HSE06 gives TlCl [Pm-3m] a calculated band gap of 2.9 eV. Experiment gives it a band gap of 3.2 eV (cubic).
B3LYP gives Pb₂Nb₂O₃(SeO₃)₄ [C2/c] a calculated band gap of 4.5 eV. In the lab, Pb2Nb2O3(SeO3)4 (monoclinic) shows a band gap of 3.15 eV.
HSE06 predicts that rock salt ytterbium monoselenide (based on the r²SCAN-rVV10 crystal structure) has a calculated band gap of 0.8 eV. When it is measured, the band gap is 1.45 eV (upper end of a quoted experimental range).
B3LYP predicts that Cs3Cu2I5 [Pnma] (on the r2SCAN+rVV10 structure) has a calculated band gap of 4.2 eV. Experiment gives Cs3Cu2I5 (Pnma) an optical gap of 4.25 eV (as the lowest-energy peak, at 10 K, by photoluminescence excitation spectroscopy, on a single crystal).
vdW-DF2 gives Ca₁₂Al₁₄O₃₃ (C12A7) [I-4] a calculated band gap of 1.4 eV. Measurements on Ca12Al14O33 (C12A7, I-43d) find a band gap of 7.0 eV.
r2SCAN0 predicts that KOH (potassium hydroxide) [P2₁/c] has a calculated band gap of 6.8 eV.
HSE06 predicts that SrBi2O6 [P-31m] (on the r2SCAN structure) has a calculated band gap of 2.8 eV. When it is measured, the optical gap is 1.93 eV (diffuse reflectance).
HSE06 gives PbCuAsS₃ [Pmn2₁] (at the r2SCAN geometry) a calculated band gap of 1.7 eV. In experiments on PbCuAsS3 (Pmn21), the band gap is 1.31 eV (orthorhombic).
PBEsol-1/2 gives epsilon-tellurium tetraiodide (based on the r²SCAN-rVV10 crystal structure) a calculated band gap of 2.2 eV.
rVV10 gives K₃B₆O₁₀Cl (KBOC) [R3m] a calculated band gap of 5.1 eV.
evGW0 predicts that chalcopyrite cadmium silicon arsenide (at the r2SCAN geometry) has a calculated band gap of 1.6 eV. Experiment gives it a band gap of 1.6 eV (chalcopyrite, 298 K).
r2SCAN+rVV10, corrected for spin-orbit coupling predicts that γ-CsPbI3 [Pnma] has a calculated band gap of 1.0 eV.
revTPSS gives tetragonal thallium monosulfide [I4/mcm] a calculated band gap of 0.4 eV. Measurements on it find a band gap of 0.9 eV.
PBE0 predicts that α-copper(I) thiocyanate has a calculated band gap of 4.4 eV. Experiment gives CuSCN (phase not stated) a band gap of 3.6 eV.
PBE predicts that berthierite (FeSb2S4) [Pnma] has a calculated band gap of 0.2 eV.
HSE06 predicts that fluorite-type strontium chloride [Fm-3m] has a calculated band gap of 6.6 eV. In experiments on it, the band gap is 7.5 eV.